DFT results

Formula; Space group; Case; Functional; Remark; Result; experimental value
zirconium diselenide; P63/mmc, no. 194; sheet, 2 layers; PBE; -; ionization energy 5.99 eV; ZrSe2 (P-3m1): ionisation energy = 6.12 eV (single crystal, (001) face, photoemission)
Nb2TaN3; Cm, no. 8; (010) slab, 8.8 Å film; r2SCAN; -; work function 4.29 eV; -
Be2CaGe2; P4/nmm, no. 129; -; MS2; -; density of states within about 0.2 eV of the Fermi level 0.164 states/eV per atom; -
Te2GeO6; P21/c, no. 14; (010) slab, 13.8 Å film; PW91; doubtful: it includes the strain energy of another functional's geometry; surface energy 0.82 J/m2; -
3R graphite (carbon); -; sheet, 5 layers; rSCAN; -; work function 4.42 eV; C (single-layer graphene, P63/mmc): work function = 4.57 eV (monolayer)
MgCdZn2S4; P3m1; (11-20) surface, 3.9 Å film; HSE06@PBE; -; calculated band gap 3.99 eV; -
MoW3S4Se4; Pmm2, no. 25; Te dopant on a Se site (site 1 of 2), 1 in 8; rev-vdW-DF2; -; substitution energy 0.96 eV; -
MoW2Si6; C222, no. 21; -; PBE; -; volume 13.6 Å³/atom; -
InSc3GaYN6; Cm, no. 8; -; PBEsol; -; calculated band gap 1.07 eV; -
MoTiN; Imma, no. 74; -; PBEsol; -; density of states within about 0.2 eV of the Fermi level 0.608 states/eV per atom; -
potassium tetraselenoantimonate; R3c, no. 161; Sn dopant on a Sb site, 1 in 4; PBE; doubtful: the moment doesn't fit the electron count, so bands are partly filled on this k-mesh; "net spin moment of the cell 0.783 μB; largest spin moment on one atom 0.088 μB"; -
HfSnS3Se; Cm; sheet, 2 layers; LDA; -; cleavage energy 0.19 J/m2; -